TPSS predicts that ordered Sn0.5Si0.5O2 (space group Pc) (+1% biaxial strain parallel to (001)) has an electron effective mass m* of 0.63 m0.

PET-OMat-S+D3(BJ) (machine-learned potential) gives YAlN2 (space group P3m1) a C44 of 21.86 GPa, a Poisson's ratio νH in the Hill approximation of 0.368, a longitudinal acoustic velocity (polycrystalline average) of 6.636 km s⁻¹, an isotropic aggregate VS of 3.034 km s⁻¹ and a Debye temperature derived from elastic moduli of 422.2 K.

LDA gives ordered NbMoSe2.5Te1.5 (space group Pm) (remark: doubtful: it includes the strain energy of another functional's geometry) an enthalpy of formation of -0.60 eV per atom.

SevenNet-0 (machine-learned potential) predicts that CaZn2Cu3 (space group Cmmm) (under uniaxial strain of +1.5% in the [100] direction) has a mean atomic volume of 16.2 Å3/atom.

GGA-PBEsol gives Y3Ga2AlN6 (space group Cm) a ρ of 5.065 g cm⁻³, a ⟨dNN⟩ of 2.009 Å, a lattice parameter along the a axis of 12.31 Å, a b lattice parameter of 3.471 Å, a cell length c of 8.060 Å and a lattice angle β of the conventional cell of 100.1 degrees.

GGA-PBE predicts that CuBiO2 (space group P3m1) (under 16 GPa) (remark: doubtful) has a directionally averaged hole effective mass (harmonic mean) of 1.265 m0.

HSE06@PBE predicts that a two-dimensional crystal of SrBi2O4 has a calculated min. direct gap of 4.246 eV.

PBE+D3(BJ) gives InAl5N5Sb (space group P3m1) (+2% biaxial strain parallel to (0001)) an electronic DOS in a window of about ±0.4 eV centered on the Fermi energy of 0.134 states/eV per atom.

LDA (VWN) gives FeCo2PtNi4 (space group P-4m2) an electronic DOS in a window of about ±0.2 eV centered on the Fermi energy of 1.111 states/eV per atom, a spin polarisation of the electronic states near the Fermi level of -57.32 % and a largest local magnetic moment (spin contribution) of 2.635 μB.

In experiments on CdSnAs2 (I-42d), the Young's modulus is 75.3 GPa and the transverse speed of sound is 2.06 km/s. PET-OMat-S (machine-learned potential) predicts that CdSnAs2 (cadmium tin arsenide) (space group R-3m) has a polycrystalline shear modulus in the Voigt-Reuss-Hill approximation of 20.30 GPa, an isotropic Young's modulus in the Voigt–Reuss–Hill (VRH) scheme of 54.92 GPa, an E − E(I-42d) of 139.6 meV per atom, a Poisson's ratio νH in the Hill approximation of 0.353, a longitudinal acoustic velocity (polycrystalline average) of 3.639 km s⁻¹ and an isotropic aggregate VS of 1.736 km s⁻¹.

GGA-PBEsol predicts that Pb2TiSnO6 (space group Fm-3m) (at the lattice parameters of Ba2TiSnO6) has a min. optical phonon freq. at Γ (imag. as negative) of -131.1 cm^-1.

r²SCAN+rVV10 predicts that GaAlNSb (space group P3m1) has a N(EF) of 0.332 states/eV per atom.

SevenNet-l3i5 (machine-learned potential) gives ordered SiS0.25Se1.75 (space group C2) a polycrystalline shear modulus in the Voigt-Reuss-Hill approximation of 13.37 GPa, an isotropic Young's modulus in the Voigt–Reuss–Hill (VRH) scheme of 32.25 GPa, a Poisson's ratio νH in the Hill approximation of 0.206, a longitudinal acoustic velocity (polycrystalline average) of 3.177 km s⁻¹, an isotropic aggregate VS of 1.934 km s⁻¹ and a Debye temperature derived from elastic moduli of 212.1 K.

PET-OMat-S (machine-learned potential) gives RhCo2Ni (space group Pmm2) a mean atomic volume of 11.8 Å3/atom.

GGA-PBE predicts that CrMn22B3C3 (space group R3m) has a net magnetic moment μ of 0.51 μ_B/atom.

PBE+U predicts that MnZnCo4O8 (space group F-43m) has a mean atomic volume of 9.9 Å3/atom.

HSE06@PBE predicts that Ag2O3 (space group Fdd2) (+2.4% uniaxial strain along [001], other dimensions held) has a calculated electronic band gap of 1.67 eV.

LDA predicts that NbMoS3Se (space group P3m1) has an enthalpy of formation of -1.12 eV per atom.

GGA-PBEsol predicts that ordered In0.5Ga0.5N (space group P3m1) has an enthalpy of formation of -0.22 eV per atom.

MACE-MPA-0 (machine-learned potential) gives ordered Cd0.5Mg0.5SnO3 (space group R3) (-2.4% biaxial strain parallel to (11-20)) an E_strained − E_unstrained of 10.65 meV per atom and an average in-plane normal stress (+ tensile, − compressive) of -5.899 GPa.

GGA-PBEsol predicts that TiSi3C4 (space group P3m1) (at the lattice parameters of HfSi3C4) has a ⟨dNN⟩ of 1.938 Å and an average distance from the Ti site to its 4 nearest neighbors of 2.033 Å.

GGA-PBE gives ZrTi2Si2Ge (space group Cmmm) (under 15 GPa) a maximum first-shell bond length around zirconium of 2.924 Å and a relative volume change of -10.36 %.

In experiments on RuO2 (P42/mnm), the volume is 10.45 Å³/atom (diffraction). LDA gives rutile ruthenium(IV) oxide a mean atomic volume of 10.1 Å3/atom.

GGA-PBEsol gives FePtNi (space group P3m1) (-1% biaxial strain parallel to (0001)) an electronic DOS in a window of about ±0.2 eV centered on the Fermi energy of 0.817 states/eV per atom, a mean Fermi velocity ⟨vF⟩ of 4.229 10⁵ m/s, a spin polarisation of the electronic states near the Fermi level of -56.68 %, a largest local magnetic moment (spin contribution) of 2.784 μB, an E_strained − E_unstrained of 4.484 meV per atom and an average in-plane normal stress (+ tensile, − compressive) of -5.265 GPa.

PBE+D3(BJ) gives TaReSe4 (space group P-6m2) (at 2 GPa) a lattice parameter along the a axis of 3.353 Å, a cell length c of 12.07 Å, a ρ of 9.656 g cm⁻³, a ⟨dNN⟩ of 2.545 Å and an average distance from the Ta site to its 6 nearest neighbors of 2.575 Å.

GGA-PBEsol gives InAlPBi (space group R3m) (-1.5% biaxial strain parallel to (0001)) a mean atomic volume of 27.8 Å3/atom.

GGA-PBEsol predicts that Al8C3Ge3 (space group C2/m) (at the lattice parameters of Al8C3Si3) has a ⟨dNN⟩ of 2.088 Å and a mean distance between the Ge site and its first-shell neighbors of 2.468 Å.

GGA-PBE predicts that a two-dimensional crystal of ordered WS1.5Se0.5 (remark: doubtful) has an electron affinity χ of 3.39 eV.

PBE0@PBE gives GePb2O6 (space group C2) a calculated electronic band gap of 1.95 eV.

GGA-PBEsol predicts that ordered Ga1.5Al0.5O3 (space group Cm) (applied [100]–[010] shear of +2.25%) has an electron effective mass m* of 0.27 m0.

GGA-PBEsol gives YAl3O6 (space group R3) (uniaxial [0001] strain of +2.4%, laterally clamped) (remark: doubtful) a directionally averaged hole effective mass (harmonic mean) of 2.166 m0.

PET-OMat-S (machine-learned potential) predicts that WVO4 (space group Cmmm) (remark: doubtful: it relaxed to a cell whose proportions differ from the given one's by over 8%) has a polycrystalline shear modulus in the Voigt-Reuss-Hill approximation of 81.79 GPa, an isotropic Young's modulus in the Voigt–Reuss–Hill (VRH) scheme of 217.3 GPa, a Poisson's ratio νH in the Hill approximation of 0.328, a longitudinal acoustic velocity (polycrystalline average) of 6.663 km s⁻¹, an isotropic aggregate VS of 3.368 km s⁻¹ and a Debye temperature derived from elastic moduli of 498.5 K.